compound; symmetry; system; functional; remark; highest optical phonon frequency at Γ [cm^-1]; measured
indium(III) phosphide (InP); -; +1.2% shear strain between [110] and [001]; PET-MAD-S 1.6 (machine-learned potential); without LO-TO splitting; 294; unstrained InP (zinc blende (B3), F-43m): highest zone-centre phonon 306.9 cm⁻¹ (confocal micro-Raman)
Fe6CuNi; P4/mmm; -; EAM (force field); without LO-TO splitting; 303; -
Pb2HgSeTe2; P-3m1; -; GGA-PBE; without LO-TO splitting; 120; -
Cd2Zn2S3Se; P3m1; -; Stillinger-Weber (force field); without LO-TO splitting; 431; -
Bi3InSeTe5; Cm; -; PET-OMAD-S (machine-learned potential); without LO-TO splitting; 148; -
HgZnSSe; R3m; +3% biaxial strain in the (0001) plane; Stillinger-Weber (force field); without LO-TO splitting; 405; -
gallium(III) nitride (GaN); P6_3/mmc; -; rev-vdW-DF2; without LO-TO splitting; 714; GaN (F-43m): highest zone-centre phonon 552 cm⁻¹
Sb2AlAs3; P3m1; -; PET-OMAD-S (machine-learned potential); without LO-TO splitting; 384; -
ZrPCl; P-4m2; -; vdW-DF-cx; without LO-TO splitting; 334; -
La2RuSbO6; Fm-3m; -; DFT-LDA; without LO-TO splitting; 692; -
B2 ruthenium aluminide; Pm-3m; +3% biaxial strain in the (001) plane, other dimensions held; CHGNet 0.3.0 (machine-learned potential); without LO-TO splitting; 128; -
wurtzite CdSe; P63mc; -1.6% biaxial strain in the (11-20) plane; GGA-PBEsol; without LO-TO splitting; 190; -
germanium(IV) sulfide (GeS2); P4_2/nmc; -; PET-MAD-S 1.6+D3(BJ) (machine-learned potential); without LO-TO splitting; 455; -
GaAlSb2; R3m; -1.5% uniaxial strain along [0001]; GGA-PBEsol; without LO-TO splitting; 323; -
TaCrC2; P4/mmm; -; PET-OMat-S (machine-learned potential); without LO-TO splitting; 643; -
Ga2TeS; Fmmm; -; PET-MAD-S 1.6 (machine-learned potential); without LO-TO splitting; 363; -